| Compound | Symmetry | Case | measured | Functional | Calculated band gap [eV] |
|---|---|---|---|---|---|
| SiGe₃O₈ | P2 | - | - | r2SCAN | 3.42 |
| PtPdGe₂ | Pmn2₁ | - | - | AM05 | 0.00 |
| GaAlN₂ | P3m1 | - | - | HSE06@PBE | 4.22 |
| BN | P-6m2 | sheet, 3 layers | BN (P-6m2): optical gap = 6.15 eV (nanostructure, 1 layer, 4 K, deep-UV reflectance contrast) | HSE06@PBE | 5.77 |
| ScGaO₃ (001) | C2/m | 5.9 Å thin film | - | LDA | 2.45 |
| CdO | P42/mnm | - | CdO (Fm-3m): optical gap = 2.5 eV (direct) | HSEsol | 1.02 |
| Rb2K2Al3GaH16 | C2/m | - | - | PBEsol | 1.45 |
| Sr₄Se₃S | Pm3̄m | - | - | PBEsol | 2.08 |